Computed values

monoclinic Ca2ZnNAs (100) (P21/m), 12.7 Å film
functional: PBEsol
calculated smallest direct gap: 0.474 eV

tetragonal RbKCdO2 (110) (I4mm), 5.6 Å film
functional: HSE06
calculated smallest direct gap: 3.069 eV

rhombohedral Cu2SnBr6 (R-3)
functional: HISS
calculated smallest direct gap: 2.139 eV

orthorhombic BaHfS3 (Cmcm)
functional: HISS
calculated smallest direct gap: 1.580 eV

ordered Mg0.5Zn0.5O, (001) surface slab, about 12 Å thick ({110} on the underlying cubic axes), with Cd for the outermost Zn
functional: PBEsol
calculated smallest direct gap: 0.637 eV

monoclinic BiIn3S6 (010) (P21/m), 7.7 Å film
functional: HISS+SOC
calculated smallest direct gap: 2.568 eV

triclinic PdSe6I2 (P-1), 2D form, 4 layers
functional: HSE03
calculated smallest direct gap: 1.540 eV

hexagonal LiBeAs (P63mc)
functional: HSE06
calculated smallest direct gap: 2.450 eV

monoclinic SrTiO3 (100) (P21/m), 5.4 Å film
functional: HSE06
calculated smallest direct gap: 4.656 eV
observed: bulk SrTiO3 (perovskite, Pm-3m): smallest direct gap = 3.75 eV (ellipsometry)

monoclinic PtGaS (P21)
functional: HISS
calculated smallest direct gap: 0.895 eV

monoclinic HfPt4S2Se8 (Cm), 2D form, 1 layer
functional: HSE06+D3(BJ)
calculated smallest direct gap: 1.616 eV

monoclinic Ca4PBr5 (010) (C2/m), 4.2 Å film
functional: MGGAC
calculated smallest direct gap: 2.775 eV